Cs2Sb (Pnma)
functional: BLYP
ΔH_f: -0.44 eV atom⁻¹

TlCl (Pm-3m)
functional: BLYP
volume per atom: 32.4 Å³/atom
experiment: volume 29.68 Å³/atom (diffraction)

rock-salt YbS (Fm-3m)
functional: r2SCAN-L
lattice constant a: 5.565 Å
experiment: a = 5.699 Å (polycrystal, 300 K, X-ray diffraction)

Ta5Ge3 (I4/mcm)
functional: PBEsol
ΔH_f: -0.43 eV atom⁻¹

cubic perovskite TlMnCl3 (Pm-3m)
functional: revPBE
volume per atom: 27.0 Å³/atom

zero-dimensional perovskite Cs4PbBr6 (R-3c)
functional: RPBE
NAC-corrected ω_max at Γ: 110 cm^-1

tetragonal Na3SbS4 (P-421c)
functional: PBEsol
remark: without LO-TO splitting
highest-frequency Γ mode without LO–TO splitting: 380 cm^-1

Cs2AgSbCl6 double perovskite (Fm-3m)
functional: r2SCAN
volume per atom: 30.7 Å³/atom
experiment: volume 30.32 Å³/atom (213 K, diffraction)